Pt2Si3 (P63/mmc) was studied in hybrid DFT (HSE06), where its density of electronic states g(E) within roughly 0.4 eV on either side of the Fermi level equals 0.215 states/eV per atom.

Within DFT-PBEsol, CaAgCu3Ni (Cm) is found to have a transverse acoustic velocity vT in polycrystalline form of 2.590 km/s and an elastic Debye temperature θD of 355.2 K.

Within PET-OMat-S (machine-learned potential), Co2Pd5AuNi6 (C2) is found to have a transverse acoustic velocity vT in polycrystalline form of 2.416 km/s and an elastic Debye temperature θD of 342.7 K.

Within DFT (r2SCAN), neutral antisite Mn on the Al sublattice (Mn_Al) in MnGaAl (P42/mmc) (pure-element reservoirs, 24-atom supercell) is found to have a formation energy E_f of 1.0 eV.

OsRuRh8 (P2/m) was studied in TM, where its volume equals 14 Å³ per atom.

Within hybrid DFT (HSE06), GaAlBAs3 (Imm2) (remark: doubtful: it includes the strain energy of another functional's geometry) is found to have a ΔHf of -0.2 eV atom⁻¹.

A 2D slab of tantalum(IV) selenide (TaSe2) (R-3m) (N = 3 layers) was studied in optB88-vdW, where its work function equals 5.0 eV. Experimentally, TaSe2 (P63/mmc) has a work function of 5.5 eV (film, 4 layers, in-situ ultraviolet photoemission).

Cu8P (I4/mmm) was studied in DFT (r2SCAN), where its length of lattice vector a equals 7.592 Å, its c-axis length equals 3.613 Å, its mass per unit volume equals 8.601 g cm⁻³, its average nearest-neighbor distance ⟨dNN⟩ equals 2.523 Å and its shortest interatomic distance equals 2.517 Å.

Within SOGGA, a neutral missing Ru atom (V_Ru) (next to 1 Ni, 5 Ru and 7 Ta) in Ta5Ru6Ni (Immm) (pure-element reservoirs, 24-atom supercell) (remark: doubtful: it includes the strain energy of another functional's geometry) is found to have a formation energy E_f of 2.2 eV.

Zn2SnSe3S (Cm) was studied in hybrid DFT (HSE06), where its average distance between Se and its 3 nearest neighbours equals 2.500 Å and its average distance between S and its 3 nearest neighbours equals 2.386 Å.

Zn substituting for Ga (Zn_Ga) (site 3 of 6) in Ga6TeSe2S3 (P3m1) (substitution level 1/18) was studied in r2SCAN+D3(BJ), where its length of lattice vector a equals 3.728 Å, its c-axis length equals 23.53 Å, its mean distance between the dopant and its 4 nearest neighbours equals 2.379 Å and its change in cell volume per atom equals -1.126 %.

a CaP4(010) slab (P21/c) (7.7 Å thick film) was studied in vdW-DF3-opt2 (remark: doubtful: it includes the strain energy of another functional's geometry), where its E_surf equals 0.9 J/m2.

Within DFT (LDA), a neutral Pt-on-Ni antisite in Sr2PtNiO6 (R-3) (40-atom cell, from the pure elements) (remark: doubtful: it includes the strain energy of another functional's geometry) is found to have a formation energy E_f of 0.3 eV.

a Ta4TiC5(010) slab (Immm) (4.4 Å thick film) was studied in DFT-PBEsol (remark: doubtful), where its density of electronic states g(E) within roughly 0.2 eV on either side of the Fermi level equals 0.449 states/eV per atom.

The (100) surface of Pd5Au2Zn2 (C2/m) (11.2 Å film) was studied in hybrid DFT (HSE06), where its calculated Eg equals 0.0 eV.

Within DFT (r2SCAN), La substituting for Ba (La_Ba) in Ba2ScPd4Sb3 (C222) (substitution level 1/6) is found to have a density of electronic states g(E) within roughly 0.4 eV on either side of the Fermi level of 0.533 states/eV per atom.

Sn substituting for Sb (Sn_Sb) in RaCdSbF (P4/nmm) (substitution level 1/8) was studied in DFT-PBEsol, where its substitution energy equals 0.7 eV.

a SrAlSiH(11-20) slab (P3m1) (16.8 Å thick film) was studied in r2SCAN+D3(BJ), where its IP equals 4.2 eV.

Within DFT (LDA), the (110) surface of Y3CoTe (P21/m) (13.8 Å film) (remark: doubtful: it includes the strain energy of another functional's geometry) is found to have an E_surf of 1.3 J/m2.

Within vdW-DF3-opt2, Ta substituting for Zr (Ta_Zr) (6-fold site) in Sc2Zr3C4 (C2/m) (substitution level 1/9) is found to have a density of electronic states g(E) within roughly 0.4 eV on either side of the Fermi level of 0.373 states/eV per atom.

Within BEEF-vdW, a sheet of Pt3TeS2Se3 (Cm) (3 layers) is found to have a calculated Eg of 0.3 eV.

SrPdAg (Imma) was studied in PET-OMat-S (machine-learned potential), where its polycrystalline shear modulus in the Voigt-Reuss-Hill approximation equals 24.87 GPa, its Young's modulus (Voigt–Reuss–Hill average) equals 65.82 GPa, its ν_VRH equals 0.323, its aggregate compressional wave velocity VP equals 3.576 km/s, its transverse acoustic velocity vT in polycrystalline form equals 1.827 km/s and its elastic Debye temperature θD equals 216.1 K.

Within DFT (LDA), a TiTaW4(100) slab (Cmmm) (8.9 Å thick film) (remark: doubtful) is found to have a density of electronic states g(E) within roughly 0.2 eV on either side of the Fermi level of 0.833 states/eV per atom.

Pt4In (Imma) was studied in PET-OMat-S (machine-learned potential), where its ΔHf equals -0.2 eV atom⁻¹.

Within DFT (r2SCAN), In substituting for Si (next to 8 Mn and 6 Si) in Mn3Si4 (I4/mmm) (1 in 20) (remark: doubtful: the cells may be in different spin or electronic states, so their differences needn't come from the stated change) is found to have a substitution energy of 1.9 eV.

Within DFT (r2SCAN), a CoNi2Al4(0001) slab (R-3m) (19.4 Å thick film) is found to have a calculated Eg of 0.0 eV.

Within hybrid DFT (HSE06), a TiPSe(001) slab (Immm) (12.0 Å thick film) is found to have a work function of 5.3 eV.

Within DFT (r2SCAN), Ge substituting for Fe (Ge_Fe) in iron sesquioxide (Fe2O3) (R-3c) (substitution level 1/16) (remark: doubtful: the cells may be in different spin or electronic states, so their differences needn't come from the stated change) is found to have a density of electronic states g(E) within roughly 0.4 eV on either side of the Fermi level of 0.304 states/eV per atom.

A sheet of Mn2SSe2 (R-3m) (2 layers) was studied in rVV10, where its density of electronic states g(E) within roughly 0.2 eV on either side of the Fermi level equals 0.511 states/eV per atom, its spin polarisation near the Fermi level equals 19.34 %, its largest single-site spin moment (m_max) equals 3.674 μB and its element-resolved orbital moment for the most magnetic element equals 0.021 μB.

Within PET-OMat-S (machine-learned potential), the (010) surface of Ni5Si (Cmmm) (10.2 Å film) is found to have an E_surf of 2.4 J/m2.

Mg substituting for Al (Mg_Al) in InAlAs2 (P3m1) (substitution level 1/9) was studied in PET-OMAD-S+D3(BJ) (machine-learned potential), where its substitution energy equals 0.1 eV.

HfW2C2 (R-3m) was studied in DFT (r2SCAN), where its length of lattice vector a equals 3.092 Å and its c-axis length equals 22.35 Å.